Calculated properties

* Zn2GaAl3O8 (Cm), +1.6% biaxial strain in the (100) plane: DFT-PBEsol mean atomic volume 10 Å^3/atom
* Ta3FeS6 (P6322), uniaxial [0001] strain of -0.5%: DFT-PBEsol mean atomic volume 16 Å^3/atom
* β-Ti3Au (Pm-3n), under biaxial strain of +1% in the (001) plane: DFT-PBEsol mean atomic volume 16 Å^3/atom [experiment: unstrained Ti3Au (Pm-3n): volume 16.54 Å³/atom (diffraction)]
* SrCaO2 (R-3m), at 6 GPa: DFT-r2SCAN mean atomic volume 15 Å^3/atom
* DyFeCo4 (P-6m2), under biaxial strain of -0.5% in the (0001) plane: SevenNet-l3i5 (machine-learned potential) mean atomic volume 14 Å^3/atom
* cesium strontium chloride (CsSrCl3) (Cm): PET-OMAD-S+D3(BJ) (machine-learned potential) (remark: doubtful) mean atomic volume 34 Å^3/atom
* L12 PdAu3, uniaxial [001] strain of +3%: PET-OMat-S (machine-learned potential) mean atomic volume 17 Å^3/atom
* VMn5O8 (C2/m): PBE+U mean atomic volume 12 Å^3/atom
* Ga6PAs5 (Cm), under biaxial strain of -2.25% in the (001) plane: DFT-PBE mean atomic volume 22 Å^3/atom
* LaPt5 (P6/mmm), uniaxial [1-100] strain of -1.6%: DFT-r2SCAN mean atomic volume 19 Å^3/atom [experiment: unstrained LaPt5 (P6/mmm): volume 18.42 Å³/atom (diffraction)]
* magnesium zirconate (MgZrO3) (I4/mcm): PET-OMat-S+D3(BJ) (machine-learned potential) mean atomic volume 12 Å^3/atom
* HfNbSi2O8 (P2), uniaxial [100] strain of -3.6%: PET-OMAD-S (machine-learned potential) mean atomic volume 11 Å^3/atom
* TiSiC2 (Pmm2): DFT-PBEsol mean atomic volume 11 Å^3/atom
* BaFCl (F-43m): PET-MAD-S 1.6 (machine-learned potential) mean atomic volume 27 Å^3/atom [experiment: BaFCl (P4/nmm): volume 23.56 Å³/atom (diffraction)]
* In2GaP3 (P3m1): GFN1-xTB (tight binding) mean atomic volume 25 Å^3/atom
* NiGeC (F-43m): BLYP mean atomic volume 13 Å^3/atom
* TaVP2 (C2): PET-OMAD-S (machine-learned potential) mean atomic volume 14 Å^3/atom
* Sr2HfZrO6 (Amm2), at 4 GPa: DFT-PBE mean atomic volume 14 Å^3/atom
* MnPtNi6 (P4/mmm): DFT-PBEsol mean atomic volume 11 Å^3/atom
* Ge3N2P2 (Pm): MACE-MPA-0 (machine-learned potential) mean atomic volume 17 Å^3/atom
* InB5N3As3 (Cm): PET-OMAD-S (machine-learned potential) mean atomic volume 12 Å^3/atom
* Si3C2Ge (Cmc21): DFT-PBE mean atomic volume 13 Å^3/atom
* NbTi3O8 (Cm): DFT-PBEsol mean atomic volume 12 Å^3/atom
* GaAl5As6 (P3m1): GFN1-xTB (tight binding) mean atomic volume 22 Å^3/atom